First-principles data

compound & space group & theory & remark & highest Γ-point phonon frequency [1/cm] & experimental value \\
\hline
anatase titanium(IV) oxide & No. 141 & r2SCANh & without LO-TO splitting & 642 & highest zone-centre phonon 639 cm⁻¹ (anatase, powder, Raman) \\
HI₂K & No. 166 & r2SCANh & without LO-TO splitting & 657 & - \\
AcAs & No. 225 & HSE06 & without LO-TO splitting & 103 & - \\
Ca₃CdO₄ & No. 166 & r2SCAN & without LO-TO splitting & 534 & - \\
BO₃Sb & No. 7 & HSE06 & without LO-TO splitting & 1417 & - \\
O₆PoTi₂ & No. 2 & r2SCANh & without LO-TO splitting & 829 & - \\
CdLa₂O₉Ti₂Zn & No. 14 & HSE06 & without LO-TO splitting & 761 & - \\
AlBr₃Cl₆Hg₄Tl₂ & No. 1 & HSEsol & without LO-TO splitting & 509 & - \\
CsI₅Sn₂ & No. 65 & r2SCAN+rVV10 & without LO-TO splitting & 110 & - \\
O₅TiW & No. 85 & r2SCAN+U & without LO-TO splitting & 1029 & - \\
B₃CaLuO₇ & No. 35 & r2SCAN & without LO-TO splitting & 1187 & - \\
IrS₂SeY & No. 62 & HSE06+D3 & without LO-TO splitting & 401 & - \\
Y3SbTe6 & C2/m & r2SCAN+rVV10 & without LO-TO splitting & 187 & - \\
Fe₂O₅V & No. 15 & r2SCAN+U & without LO-TO splitting & 730 & - \\
nickel titanium oxide (NiTiO₃) & No. 161 & r2SCAN+U & without LO-TO splitting & 774 & NiTiO3 (R-3): highest zone-centre phonon 705 cm⁻¹ (powder, Raman spectroscopy) \\
cubic perovskite barium metasilicate & - & r2SCAN0 & without LO-TO splitting & 564 & - \\
Nb₈O₂₂Si & No. 5 & r2SCANh & without LO-TO splitting & 1065 & - \\
Al₃GaLiP₃S₂ & No. 36 & r2SCANh & without LO-TO splitting & 490 & - \\
As₄Br₂Cl₄F₇K₃O & No. 1 & HSE06 & without LO-TO splitting & 788 & - \\
K₂NaS₃SbSe & No. 62 & r2SCAN+rVV10 & without LO-TO splitting & 393 & - \\
Al₇O₂₃P₅ & No. 1 & r2SCAN & without LO-TO splitting & 1277 & - \\
Hf₃N₂O₃ & No. 63 & r2SCANh & without LO-TO splitting & 742 & - \\
AsO₅Ta & No. 36 & r2SCAN & without LO-TO splitting & 1057 & - \\
LiGa2PS2 & Cmc21 & r2SCANh & without LO-TO splitting & 411 & - \\